DFT results

rhombohedral TiSi3C4 [R3m, No. 160], at 4 GPa by GGA-PBEsol → cell volume per atom 10.8 Å^3/atom
rhombohedral titanium dibromide [R3m, No. 160] by HSE06+D3 → cell volume per atom 22.8 Å^3/atom
1T-HfSe2 [P-3m1], +1.6% uniaxial strain along [1-100] by PET-MAD-S 1.6+D3(BJ) (machine-learned potential) → cell volume per atom 25.3 Å^3/atom
triclinic Cd4Zn2Se2Te3S [P1, No. 1], -1% biaxial strain in the (100) plane by GGA-PBEsol → cell volume per atom 27.8 Å^3/atom
Ga5As4Sb [Imm2] by PET-OMat-S (machine-learned potential) → cell volume per atom 25.0 Å^3/atom
hexagonal ordered NbSe1.5Te0.5 [P-6m2, No. 187] by rVV10 → cell volume per atom 24.2 Å^3/atom
Zn3SSe2 [I-4m2], +0.8% biaxial strain in the (001) plane by PBEsol+D3 → cell volume per atom 20.7 Å^3/atom
Ti2Ag [I4/mmm], -2% uniaxial strain along [100] by GAM → cell volume per atom 17.6 Å^3/atom
BiTlF6 [R-3] by HSE → cell volume per atom 21.2 Å^3/atom
LaBiAl2O6 [R3], +3% biaxial strain in the (0001) plane by MACE-MPA-0 (machine-learned potential) → cell volume per atom 11.9 Å^3/atom
rhombohedral MgPb3SnS5 [R3m, No. 160], -1.2% uniaxial strain along [0001] by GGA-PBEsol → cell volume per atom 23.6 Å^3/atom
triclinic LiS8 [P-1, No. 2], at 4.5 GPa by r2SCAN+D3(BJ) → cell volume per atom 18.3 Å^3/atom
cubic RbPbIrH6 [F-43m, No. 216] by r2SCAN+rVV10 → cell volume per atom 13.3 Å^3/atom
hexagonal Mg2LaHgP3 [P6_3/mmc, No. 194], +1.2% uniaxial strain along [11-20] by DFT-LDA → cell volume per atom 23.4 Å^3/atom
rhombohedral InAl3N3As [R3m, No. 160], +0.75% biaxial strain in the (0001) plane by HSE → cell volume per atom 14.4 Å^3/atom
cubic MnRhPtAl [F-43m, No. 216] by HSE → cell volume per atom 14.2 Å^3/atom
tetragonal CdSn3 [I4/mmm, No. 139] by MACE-MPA-0 (machine-learned potential) → cell volume per atom 26.7 Å^3/atom
cubic CaCd3 [Pm-3m, No. 221] by MACE-MPA-0 (machine-learned potential) → cell volume per atom 25.3 Å^3/atom
triclinic ordered GaAlTe0.5S1.5Se [P1, No. 1] by MACE-MPA-0 (machine-learned potential) → cell volume per atom 25.8 Å^3/atom
rhombohedral La2CoNiSe6 [R-3, No. 148] by GGA-PBEsol → cell volume per atom 20.5 Å^3/atom
orthorhombic Ge2N2O [Cmc2_1, No. 36], +2% uniaxial strain along [010] by PET-MAD-S 1.6 (machine-learned potential) → cell volume per atom 14.0 Å^3/atom; vs experimental value: unstrained Ge2N2O (Cmc21): volume 13.68 Å³/atom (diffraction)
cubic ordered Al0.5Ga0.5Co [Fm-3m, No. 225] by PET-OMat-S (machine-learned potential) → cell volume per atom 11.8 Å^3/atom
rhombohedral BaPdInGa [R3m, No. 160] by PET-MAD-S 1.6 (machine-learned potential) → cell volume per atom 26.9 Å^3/atom
CrB-type niobium monoboride, +0.8% biaxial strain in the (001) plane by OFR2 → cell volume per atom 11.4 Å^3/atom; vs experimental value: unstrained NbB (Cmcm): volume 11.39 Å³/atom (diffraction)